1. NaLaAuAs [F-43m]: PET-OMat-S (machine-learned potential) (remark: without LO-TO splitting) maximum zone-center phonon frequency (no LO-TO splitting) 164 cm^-1
2. gamma''-NbNi₃ [I4/mmm, #139], uniaxially strained by +0.5% along [110]: r²SCAN (remark: without LO-TO splitting) maximum zone-center phonon frequency (no LO-TO splitting) 245 cm^-1
3. LaIrGa3 [I4mm]: N12 (remark: without LO-TO splitting) maximum zone-center phonon frequency (no LO-TO splitting) 239 cm^-1
4. Ba₂AuO₂Cl [R3̄m, #166]: PBEsol (remark: without LO-TO splitting) maximum zone-center phonon frequency (no LO-TO splitting) 591 cm^-1
5. sulfuryl azide fluoride (N₃SO₂F) [Cc, #9], pressure: 0.5 GPa: r2SCAN+D3(BJ) (remark: without LO-TO splitting) maximum zone-center phonon frequency (no LO-TO splitting) 2280 cm^-1
6. ordered In₀.₅Ga₀.₅S₀.₂₅Se₀.₇₅ [Pm, #6], (001) in-plane biaxial strain of -3%, no out-of-plane cell relaxation: r2SCAN+D3(BJ) (remark: without LO-TO splitting) maximum zone-center phonon frequency (no LO-TO splitting) 322 cm^-1
7. Hf2NiGa3 [R-3m]: r²SCAN (remark: without LO-TO splitting) maximum zone-center phonon frequency (no LO-TO splitting) 305 cm^-1
8. CsAcTeSe [R3m, #160], uniaxially strained by +1% along [112̄0], zero transverse strain: r²SCAN (remark: without LO-TO splitting) maximum zone-center phonon frequency (no LO-TO splitting) 130 cm^-1
9. Mn₂CoSn [F4̄3m, #216]: r²SCAN (remark: without LO-TO splitting) maximum zone-center phonon frequency (no LO-TO splitting) 246 cm^-1
10. aluminium monoselenide (AlSe) [R3̄m, #166]: PBEsol+D3 (remark: without LO-TO splitting) maximum zone-center phonon frequency (no LO-TO splitting) 464 cm^-1
11. SbGa₂NAs₂ [Imm2, #44]: LDA (remark: without LO-TO splitting) maximum zone-center phonon frequency (no LO-TO splitting) 380 cm^-1
12. CaRuAl₂ [P4/mmm, #123]: SOGGA11 (remark: without LO-TO splitting) maximum zone-center phonon frequency (no LO-TO splitting) 371 cm^-1
13. SrZn2Ga3 [P6/mmm]: PBEsol (remark: without LO-TO splitting) maximum zone-center phonon frequency (no LO-TO splitting) 217 cm^-1
14. ordered HgGaSe₁.₅Te₀.₅ [R3m, #160], using the In₂Ga₂Se₃Te cell parameters: r2SCAN+D3(BJ) (remark: without LO-TO splitting) maximum zone-center phonon frequency (no LO-TO splitting) 286 cm^-1
15. Sr2CaTe3 [P-3m1]: SOGGA (remark: without LO-TO splitting) maximum zone-center phonon frequency (no LO-TO splitting) 200 cm^-1
16. galena (PbS) [Fm-3m], -1.5% uniaxial strain along [110]: LDA (remark: without LO-TO splitting) maximum zone-center phonon frequency (no LO-TO splitting) 103 cm^-1; vs experimental value: unstrained PbS (Fm-3m): highest zone-centre phonon = 65 cm⁻¹ (at 300 K)